{"formula": "WVTe4", "sg": "R3m", "xc": "rVV10", "total magnetic moment per atom [μ_B/atom]": 0.16}
{"formula": "rhombohedral SmKSe2", "sg": "R-3m", "case": "at 1.5 gigapascals", "xc": "DFT (PBEsol)", "total magnetic moment per atom [μ_B/atom]": 1.25}
{"formula": "CrPt4", "sg": "I4/m", "xc": "r2SCAN+SOC", "remark": "not the ground state", "total magnetic moment per atom [μ_B/atom]": 0.59}
{"formula": "Pd3RhCo6", "sg": "Amm2", "xc": "DFT (PBEsol)", "total magnetic moment per atom [μ_B/atom]": 1.22}
{"formula": "tetragonal AgCoSc2", "sg": "P4/mmm", "case": "at 1.5 gigapascals", "xc": "HSE06 hybrid DFT", "total magnetic moment per atom [μ_B/atom]": 0.26}
{"formula": "rhombohedral AuFeF6", "sg": "R-3", "case": "-0.8% (10-10) biaxial strain", "xc": "N12-SX", "total magnetic moment per atom [μ_B/atom]": 0.38}
{"formula": "orthorhombic Au3Fe", "sg": "Pmmn", "case": "with the lattice vectors of TaAu3", "measured": "unstrained Au3Fe (alloy, Fm-3m): saturation moment per atom 0.725 μB", "xc": "HSE06 hybrid DFT", "total magnetic moment per atom [μ_B/atom]": 0.89}
{"formula": "tetragonal MnRb2I4", "sg": "I4/mmm", "case": "-2.25% (001) biaxial strain", "xc": "r2SCAN+rVV10", "total magnetic moment per atom [μ_B/atom]": 0.00}